First-principles data

xenotime YPO4 [I41/amd] / r2SCAN / density: 4.25 g/cm³ / atomization energy per atom: 6.45 eV per atom; vs experiment: density = 4.277 g/cm³ (xenotime, X-ray cell)
AgPS [Pnma] / r2SCAN / computed smallest valence-to-conduction band separation at the same k-point: 0.49 eV
Sr2FeSbO6 [C2/m] / r²SCAN+rVV10 / minimum splitting between the top two valence bands near the VBM: 0.70 eV / mh* along the lightest direction: 0.51 m₀ / abs(Ev↑ − Ev↓): 0.00 eV / energy separation between the highest and second-highest valence bands at the VBM k-point: 0.80 eV
Y-In compound Y2In3 [P4/mbm], (301) slab / r2SCAN / specific surface energy: 0.98 J/m2
CdZn7Se8 [F-43m] / a calculation of effective masses (r²SCAN on HSE06's structure, without spin-orbit coupling) / energy separation between the highest and second-highest valence bands at the VBM k-point: 0.00 eV
Ti-V-Mo compound Ti3VMo [C2/m] / r2SCAN / maximum local moment m_max: 1.37 μ_B / saturation magnetization: 0.00 T / abs(P(EF)): 0.00 % / FM stabilisation energy against the most favourable competing order: -39 meV per magnetic atom
Zr-Ni-In compound ZrNi4In [F-43m], (311) slab, nonmagnetic calculation / PBEsol / specific surface energy: 2.10 J/m2
lutetium gallium nitride (LuGaN2) [Pna21] / HSE06 / cell volume per atom: 13.8 Å3/atom
erbium silicide (Er5Si3) [P63/mcm] / r2SCAN / incompressibility: 81 GPa
actinium boride (AcB6) [Pm-3m], (211) slab / r2SCAN / workfunction: 3.70 eV
YCr(BO3)2 [R-3] / r²SCAN+U (remark: the magnetic order is undecided) / maximum local moment m_max: 2.48 μ_B / saturation magnetization: 0.34 T / FM stabilisation energy against the most favourable competing order: 0.0 meV per magnetic atom
Ni-Al compound Ni5Al6 [P-3m1] / r2SCAN / density: 5.47 g/cm³ / energy above the lowest-energy combination of other phases: 18 meV per atom / atomization energy per atom: 4.72 eV per atom / D(EF): 0.41 per eV per atom
Y2Be2SiO7 (100) [P-421m] / r2SCAN / ionization potential: 5.99 eV
tetragonal BaO2, point defect H_i / r²SCAN, against HSE06's band edges / trap depth of the deepest defect level, relative to the nearest band edge: 1.39 eV / acceptor ionization energy: 1.39 eV / ΔE_form(H_i, q = +1, EF = E_VBM) for a H2 gas reservoir: -0.22 eV
dysprosium magnesium selenide (Dy2MgSe4) [Fd-3m] / the free ion's multiplets / free-ion μ_eff of the f ion at room temperature: 10.6 μ_B
double perovskite Ba2YBiO6 [Fm-3m] / HSE06 / smallest HSE06 direct gap between the first and second conduction bands near the band edge (up to 5 eV): 2.34 eV
sodium vanadium oxide (NaV4O9) [Pc] / r²SCAN+U / E_f(V_O) at the surface: 2.96 eV
mercury indium sulfide (Hg2In2S) [R-3m], (0001) slab / r²SCAN+rVV10 / workfunction: 4.48 eV
BaSrSb3 [Pnna], (110) surface / r²SCAN+rVV10 / specific surface energy: 0.53 J/m2
FeGe8As7Te20 [Cm] / r²SCAN+rVV10 / computed E_gap: 0.23 eV
strontium nickel germanide (Sr2NiGe3) [Fmmm], (111) slab, another termination, nonmagnetic calculation / PBEsol / workfunction: 3.49 eV
Ni2BiS [Pmma] / r2SCAN / formation energy from the elements: -0.24 eV per atom
Tm-Ni-In compound TmNi4In [F-43m] / r2SCAN / formation energy from the elements: -0.41 eV per atom
Ba-Ir-In compound BaIrIn2 [Cmcm], (010) slab / r2SCAN / workfunction: 1.98 eV
scandium hydride (Sc16H) [P3m1], nonmagnetic calculation / r2SCAN / formation energy from the elements: -0.03 eV per atom
Hf-Pt-Zn compound HfPtZn2 [Cmcm], (010) slab / r2SCAN / workfunction: 4.07 eV
lanthanum germanide (La4Ge3) [I-43d] / r2SCAN / shear modulus G: 30 GPa / Young's modulus: 76 GPa
tantalum vanadium tungsten silicide (TaV2W2Si10) [I4/mmm] / r2SCAN / shear modulus G: 177 GPa / Young's modulus: 414 GPa
CuAu-ordered In0.5Ga0.5Sb, point defect Zn_Ga / derived from HSE06, and from a hydrogen-like model (on r²SCAN+rVV10's band mass), and from the study of a defect (r²SCAN+rVV10, against HSE06's band edges) / formation energy of ionized Zn at the VBM: 0.16 eV
IrTe2 [P-3m1] / r²SCAN+D4 / computed E_gap: 0.00 eV; vs experiment: IrTe2 (C2/m): band gap = 0 eV (a metal, no gap)
barium iron arsenide (BaFe2As2) [I4/mmm] / r2SCAN / net magnetic moment μ: 0.00 Bohr magnetons per atom
Bi17In6SbO36 [P1] / r²SCANh / net magnetic moment μ: 0.00 Bohr magnetons per atom